{"formula": "MgCdPbHgSe4", "sg": "I-4", "case": "at 3 GPa", "xc": "hybrid DFT (HSE06)", "computed bandgap energy [eV]": 1.68}
{"formula": "CoIr2W", "sg": "I4/mmm, #139", "xc": "MACE-MPA-0 (machine-learned potential)", "Debye characteristic temperature from elastic data [K]": 428.3}
{"formula": "RuCu3Al5", "sg": "I-4m2", "xc": "DFT (LDA)", "computed bandgap energy [eV]": 0.00}
{"formula": "Sr2SiO4", "sg": "I4/mmm, #139", "xc": "DFT (LDA)", "m_h* (harmonic average over directions) [m0]": 1.148, "G_H [GPa]": 94.02, "isotropic Young's modulus in the Voigt–Reuss–Hill (VRH) scheme [GPa]": 234.4, "C11 [GPa]": 255.0, "C12 [GPa]": 101.7}
{"formula": "IAtCl2", "sg": "P-1", "case": "at 1.5 GPa", "xc": "r²SCAN+D4", "computed bandgap energy [eV]": 0.74}
{"formula": "CuAgPdO4", "sg": "Imma, #74", "xc": "DFT (r2SCAN)", "unit-cell edge length a [Å]": 5.607, "unit-cell edge length b [Å]": 6.176, "c lattice constant [Å]": 9.571, "volumetric mass density [g cm⁻³]": 6.851, "avg. NN distance r_NN [Å]": 1.992}
{"formula": "rhombohedral ErOF", "case": "biaxial ε_∥ = +2%, (0001) plane", "xc": "hybrid DFT (HSE06)", "net magnetization [Bohr magnetons per atom]": 1.00}
{"formula": "PbGaBO4", "sg": "Pnma", "xc": "MACE-MPA-0 (machine-learned potential)", "mean atomic volume [Å³/atom]": 13.0, "observed": "volume = 12.14 Å³/atom (299 K, diffraction)"}
{"formula": "Ag2CdSiSTe3", "sg": "Cm", "xc": "MS-PBEl", "electron effective mass [m0]": 0.11}
{"formula": "TaBiSr2O6", "sg": "Fm-3m, #225", "xc": "DD-r²SCANH", "computed min. direct gap [eV]": 3.890}
{"formula": "Al2Pd5Y", "sg": "I4/mmm, #139", "case": "external pressure of 15 GPa", "xc": "LAK", "density of states within about 0.2 eV of the Fermi energy [states/eV per atom]": 0.235}
{"formula": "Cd4ZnSe2Te3", "sg": "Cm, #8", "case": "at the lattice parameters of ZnHg4Se2Te3", "xc": "DFT (r2SCAN)", "computed min. direct gap [eV]": 0.801}
{"formula": "InAlHgS2Te2", "sg": "C2, #5", "xc": "DFT (r2SCAN)", "heat of formation [eV per atom]": -0.60}
{"formula": "Mo2W2P5As3", "sg": "Cm, #8", "case": "external pressure of 3 GPa", "xc": "DFT-PBEsol", "mean atomic volume [Å³/atom]": 15.1}
{"formula": "ZrGeSi2O8", "sg": "P3", "xc": "PET-OMAD-S (machine-learned potential)", "minimum optical phonon frequency ω_min at the Γ point (imaginary modes negative) [cm-1]": -42.29}
{"formula": "SnIrMnTi", "sg": "F-43m, #216", "xc": "BLYP", "heat of formation [eV per atom]": -0.24}
{"formula": "InBa", "sg": "P-1, #2", "xc": "DFT (r2SCAN)", "heat of formation [eV per atom]": -0.57}
{"formula": "CoMoWTi", "sg": "Imm2, #44", "case": "under uniaxial strain of -0.5% in the [010] direction", "xc": "hybrid DFT (HSE06)", "remark": "doubtful", "mean atomic volume [Å³/atom]": 14.8}
{"formula": "half-Heusler TiNiSn", "sg": "F-43m", "xc": "hybrid DFT (HSE06)", "computed bandgap energy [eV]": 0.63}
{"formula": "NiH3", "sg": "Pm-3m, #221", "xc": "DFT (r2SCAN)", "mean atomic volume [Å³/atom]": 4.6}
{"formula": "Ga2NiIr3", "sg": "P-3m1, #164", "xc": "PBEsol+DMFT", "maximum PM-phase persistent d-shell moment [μ_B]": 0.335, "maximum equal-time d-shell moment [μ_B]": 1.062, "mass enhancement m*/m": 1.424}
{"formula": "Ga3AlTeSeS2", "sg": "P1, #1", "case": "ordered P1 structure with 50% unlike-atom pairs", "xc": "rev-vdW-DF2", "remark": "doubtful: it relaxed to a cell whose proportions differ from the given one's by over 8%", "mean atomic volume [Å³/atom]": 24.8}
{"formula": "Ni3Co2Si10", "sg": "Immm, #71", "xc": "GFN1-xTB (tight binding)", "mean atomic volume [Å³/atom]": 14.3}
{"formula": "Y3PSb2", "sg": "P-3m1, #164", "case": "biaxial ε_∥ = -0.75%, (0001) plane", "xc": "DFT (r2SCAN)", "density of states within about 0.2 eV of the Fermi energy [states/eV per atom]": 0.137, "ΔE vs. the undeformed cell [meV per atom]": 1.148, "half-trace of the in-plane stress tensor (compression negative) [GPa]": -0.938}
{"formula": "Sc6O", "sg": "P-31m, #162", "case": "biaxial ε_∥ = -1.2%, (0001) plane", "xc": "SevenNet-l3i5 (machine-learned potential)", "ΔE vs. the undeformed cell [meV per atom]": 3.542, "half-trace of the in-plane stress tensor (compression negative) [GPa]": -2.281}
{"formula": "GdNbO4", "sg": "C2/c", "case": "-1% uniaxial strain along [010]", "xc": "PET-OMat-S (machine-learned potential)", "ΔE vs. the undeformed cell [meV per atom]": 0.598, "uniaxial normal stress (compression negative) [GPa]": -1.541}
{"formula": "Nb", "sg": "Fd-3m, #227", "xc": "hybrid DFT (HSE06)", "computed bandgap energy [eV]": 0.00, "observed": "Nb (phase not stated): band gap = 0 eV (a metal, no gap)"}
{"formula": "Ti3Ir2NiPb2Si", "sg": "Amm2", "xc": "DFT (r2SCAN)", "computed bandgap energy [eV]": 0.00}
{"formula": "RhAgRb2F6", "sg": "Fm-3m, #225", "xc": "DFT-PBEsol", "remark": "doubtful", "m_h* (harmonic average over directions) [m0]": 6.779}
{"formula": "FePtSe4", "sg": "P21/c", "case": "on the lattice of FeNiSe4", "xc": "TASK", "density of states within about 0.4 eV of the Fermi energy [states/eV per atom]": 0.617}
{"formula": "stannite SnCdCu2S4", "case": "under uniaxial strain of -0.5% in the [100] direction", "xc": "DFT-PBEsol", "mean atomic volume [Å³/atom]": 20.7}
{"formula": "Fe3Ni7", "sg": "C2/m", "xc": "DFT-PBEsol", "heat of formation [eV per atom]": -0.06}